Computed values

Formula & Space group & System & experiment & Functional & Theoretical energy gap [eV] \\
\hline
RbAlSi & P6$_3$/mmc, hexagonal & at the lattice parameters of KAlSi & - & PBEsol & 0.3 \\
MgHg$_2$S$_3$ & P3m1, trigonal & - & - & CAM-B3LYP & 3.5 \\
Sn$_5$PbO$_8$ & P-1, triclinic & - & - & RS-DDH & 2.2 \\
titanium arsenide & P4/nmm, tetragonal & - & TiAs (P63/mmc): band gap = 0 eV (metallic, no gap) & HISS & 0.0 \\
Na2ScMnSe4 & P2/m & - & - & PBEsol & 0.0 \\
2H-zinc sulfide & - & - & band gap = 3.91 eV (2H, 2 K, gap at Gamma) & M06-2X & 6.1 \\
TiNi$_2$ & Fd-3m, cubic & - & - & HISS+SOC & 0.0 \\
AuInAg2 & P4/mmm & on the lattice of AuInSn2 & - & r²SCAN & 0.0 \\